* orthorhombic Mn₅VAs₄ [Cmc2₁]: GGA-PBE calculated gap between occupied and unoccupied bands at the sampled k-points (may overestimate the band gap, reported as 0 below 0.1 eV) 0.00 eV
* tetragonal CsAuI3 [I4/mmm], -2.4% biaxial strain in the (100) plane: r²SCAN calculated band gap E_g 0.71 eV [measured: unstrained CsAuI3 (I4/mmm): band gap = 1.06 eV (powder, optical absorption edge)]
* orthorhombic WNb₃Se₈ [Cmmm], at 6 GPa: r²SCAN calculated band gap E_g 0.00 eV
* rhombohedral AgLaO₃ [R3̄c], started as R-3c: GGA-PBEsol enthalpy of formation -1.76 eV per atom